First-principles data

Calculations on cubic diamond (C) (-1% biaxial strain in the (111) plane) with PET-OMat-S (machine-learned potential) (remark: without LO-TO splitting) yield a top zone-centre optical mode of 1279 cm-1. Measurements on unstrained C (diamond, Fd-3m) find a highest zone-centre phonon of 1332 cm⁻¹ (single crystal, Raman). With MACE-MPA-0 (machine-learned potential), we obtain for tetragonal scandium niobium oxide (ScNbO4) (space group I-4m2) (remark: without LO-TO splitting) a top zone-centre optical mode of 586 cm-1. With SevenNet-0 (machine-learned potential), we obtain for monoclinic lithium silver copper sulfide (LiAgCuS2) (space group C2/m) (remark: without LO-TO splitting) a top zone-centre optical mode of 463 cm-1. With LDA, we obtain for rhombohedral In2GeS (space group R3m) (remark: without LO-TO splitting) a top zone-centre optical mode of 241 cm-1. Calculations on hexagonal ReSSe (space group P-6m2) with LDA (remark: without LO-TO splitting) yield a top zone-centre optical mode of 353 cm-1. With PBEsol, we obtain for orthorhombic LiLaGeP2 (space group Pmmm) (remark: without LO-TO splitting) a top zone-centre optical mode of 376 cm-1. Calculations on tetragonal tantalum molybdenum carbide (TaMoC2) (space group P4/mmm) with SevenNet-0 (machine-learned potential) (remark: without LO-TO splitting) yield a top zone-centre optical mode of 432 cm-1. Calculations on tetragonal Al-Nb-Co compound AlNbCo6 (space group P4/mmm) with SevenNet-l3i5 (machine-learned potential) (remark: without LO-TO splitting) yield a top zone-centre optical mode of 273 cm-1. With PBEsol, we obtain for Ge3N4 (space group P31c) (remark: without LO-TO splitting) a top zone-centre optical mode of 876 cm-1. When Ge3N4 (Fd-3m) is measured, the highest zone-centre phonon is 856 cm⁻¹ (powder, Raman spectroscopy). With CHGNet 0.3.0 (machine-learned potential), we obtain for tetragonal SnNiPF (space group P4/mmm) (remark: without LO-TO splitting) a top zone-centre optical mode of 330 cm-1. Calculations on tetragonal ordered CsCl0.8I0.2 (space group P4/mmm) with PET-MAD-S 1.6 (machine-learned potential) (remark: without LO-TO splitting) yield a top zone-centre optical mode of 154 cm-1. With PBE, we obtain for cubic CaSO4 (space group F-43m) (-0.5% uniaxial strain along [001]) (remark: doubtful: differences from other cells or methods may come from unequal k-meshes, smearings or other settings; without LO-TO splitting) a top zone-centre optical mode of 1071 cm-1. When unstrained CaSO4 (Cmcm) is measured, the highest zone-centre phonon is 1160 cm⁻¹ (Raman). Calculations on rhombohedral indium scandium nitride (In5ScN6) (space group R3) with SevenNet-l3i5 (machine-learned potential) (remark: without LO-TO splitting) yield a top zone-centre optical mode of 550 cm-1. Calculations on tetragonal gallium aluminum phosphide (Ga2AlP3) (space group I-4m2) (-1.6% biaxial strain in the (001) plane) with PET-MAD-S 1.6 (machine-learned potential) (remark: without LO-TO splitting) yield a top zone-centre optical mode of 455 cm-1. With optB88-vdW, we obtain for trigonal ordered AlP0.5Sb0.5 (space group P3m1) (remark: without LO-TO splitting) a top zone-centre optical mode of 403 cm-1. Calculations on trigonal Cd6S5Se (space group P3m1) with Stillinger-Weber (force field) (remark: without LO-TO splitting) yield a top zone-centre optical mode of 379 cm-1. Calculations on trigonal lutetium fluoride (LuF3) (space group P-3m1) (at 4 GPa) with PBEsol (remark: without LO-TO splitting) yield a top zone-centre optical mode of 472 cm-1. Measurements on LuF3 (Pnma) at ambient pressure find a highest zone-centre phonon of 528 cm⁻¹ (295 K, polarized Raman). Calculations on beta-LiAg (space group Pm-3m) (+2% uniaxial strain along [110], other dimensions held) with vdW-DF-C09 (remark: without LO-TO splitting) yield a top zone-centre optical mode of 352 cm-1. Calculations on NiTiF6 (space group Fm-3m) with PBE (remark: without LO-TO splitting) yield a top zone-centre optical mode of 641 cm-1. With PBEsol, we obtain for anti-La2O3-type Mg3Sb2 (-0.8% uniaxial strain along [0001]) (remark: without LO-TO splitting) a top zone-centre optical mode of 247 cm-1. With optB88-vdW, we obtain for hexagonal tantalum selenide (TaSe2) (space group P63/mmc) (+1.5% biaxial strain in the (0001) plane) (remark: without LO-TO splitting) a top zone-centre optical mode of 240 cm-1. With PBE+D3(BJ), we obtain for trigonal ordered In0.75Ga0.25Se (space group P3m1) (remark: without LO-TO splitting) a top zone-centre optical mode of 257 cm-1. Calculations on tetragonal lead zirconium tin oxide (Pb2ZrSnO6) (space group P4mm) with MACE-MPA-0 (machine-learned potential) (remark: without LO-TO splitting) yield a top zone-centre optical mode of 695 cm-1. With PBE, we obtain for cubic zirconium ruthenium carbide (ZrRu3C) (space group Pm-3m) (at 2 GPa) (remark: without LO-TO splitting) a top zone-centre optical mode of 538 cm-1. With PBE, we obtain for orthorhombic lutetium scandium nitride (LuSc2N3) (space group Immm) (+2.4% uniaxial strain along [001]) (remark: without LO-TO splitting) a top zone-centre optical mode of 524 cm-1. With MACE-MPA-0 (machine-learned potential), we obtain for rhombohedral scandium indium oxide (ScInO3) (space group R3c) (remark: without LO-TO splitting) a top zone-centre optical mode of 606 cm-1. Calculations on rhombohedral Ni-Rh-Co compound NiRhCo2 (space group R-3m) with MACE-MPA-0 (machine-learned potential) (remark: without LO-TO splitting) yield a top zone-centre optical mode of 247 cm-1. Calculations on rhombohedral ordered Sc0.5In0.5N (space group R-3m) with PBE (remark: without LO-TO splitting) yield a top zone-centre optical mode of 563 cm-1. Calculations on cubic Cr-Ir compound CrIr3 (space group Pm-3m) with MACE-MPA-0 (machine-learned potential) (remark: without LO-TO splitting) yield a top zone-centre optical mode of 183 cm-1. Calculations on GaAlPSb (space group R3m) (+2% biaxial strain in the (0001) plane) with PBE (remark: without LO-TO splitting) yield a top zone-centre optical mode of 337 cm-1. Calculations on a 2D sheet of ZrPI (+2% biaxial strain in its plane) with r2SCAN (remark: without LO-TO splitting) yield a top zone-centre optical mode of 296 cm-1. With MACE-MPA-0 (machine-learned potential), we obtain for Mg2CdZnTe4 (space group Cm) (remark: without LO-TO splitting) a top zone-centre optical mode of 247 cm-1.